First-principles data

CaAlBO4 [I-4] | a learned potential, harmonic, on a structure that the potential relaxed and DFT didn't | MLIP-predicted lowest ω_opt(Γ) (< 0 if imaginary) 156 1/cm | highest zone-centre mode wavenumber from an ML force field neglecting LO/TO splitting 950 1/cm | MLIP-predicted frequency of the softest cell-doubling mode (negative for an unstable mode) -69 1/cm | imaginary soft-mode frequency from an ML potential (most negative value, 0 if none) -69 1/cm | highest phonon wavenumber calculated with a machine-learning force field 1133 1/cm
β-cristobalite silica [I-42d] | r²SCAN | volume 15.0 Å³ per atom; vs experiment: SiO2 (P3221): volume = 12.57 Å³/atom (diffraction)
KMgHF2 [P4/mmm] | DD-RSH-CAM | calculated energy band gap 9.96 eV
Ti5OsSb [R3m] | r²SCAN (remark: the magnetic order is undecided) | magnetic moment 0.00 μB per atom
antimony oxychloride [P21/m] | HSE06+D3 | magnetic moment 0.00 μB per atom
Li5NCl2 [R-3m] | r²SCAN+D4 | volume 13.4 Å³ per atom
HfTa2B2C [Cmmm] | r²SCAN | D_calc 13.44 g cm⁻³ | formation energy with respect to competing phases 81 meV per atom | total DOS at the Fermi energy 0.20 per eV per atom
HgAl2O4 [Fd-3m] | r²SCAN | minimum vertical gap Eg,dir of the model's initial r²SCAN bands 1.89 eV
LiZrPtTl [F-43m] | r²SCAN+rVV10 | calculated energy band gap 1.14 eV
In2(NO2)Cl5 [Amm2] | rev-vdW-DF2 | magnetic moment 0.00 μB per atom
SnGeF4 [P21] | HSE | calculated minimum direct band gap 4.68 eV
Y3Co4Ga7 [Immm] | r²SCAN | formation energy per atom -0.45 eV atom⁻¹
AlSI [Pca21] | HSE | calculated minimum direct band gap 4.18 eV
ZnSb2O3Cl2 [R32] | r²SCAN+D4 | D_calc 4.56 g cm⁻³ | formation energy with respect to competing phases 78 meV per atom
AuPbSn [R3m] | r²SCAN | D_calc 10.52 g cm⁻³ | cohesive energy of the solid 3.20 eV atom⁻¹ | total DOS at the Fermi energy 0.435 per eV per atom
BaHf3P4 [R-3m] | GGA-PBE | D_calc 7.91 g cm⁻³ | formation energy with respect to competing phases 48 meV per atom | cohesive energy of the solid 5.58 eV atom⁻¹ | total DOS at the Fermi energy 0.27 per eV per atom